First-principles data

formula; symmetry; theory; V/N [Å3/atom]; measured
trigonal MoN2W; P3m1, trigonal; PET-OMat-S (machine-learned potential); 12; -
MgMn6Ga3As3; P-6m2; PBE; 14; -
GeO2; P43212; MACE-MPA-0 (machine-learned potential); 16; GeO2 (P42/mnm): volume = 9.26 Å³/atom (diffraction)
Cr3Te2Se; P-6m2; PBEsol; 21; -
monoclinic AlGa4Sb5; Cm, monoclinic; PET-OMat-S (machine-learned potential); 30; -
tetragonal Ge2HfO8Ti; I-4, tetragonal; MACE-MPA-0+D3(BJ) (machine-learned potential); 10; -
cubic GaPd3; Pm-3m, cubic; PBE; 15; -
cubic AgGa3Li4Mg8; Pm-3m, cubic; revTPSS; 18; -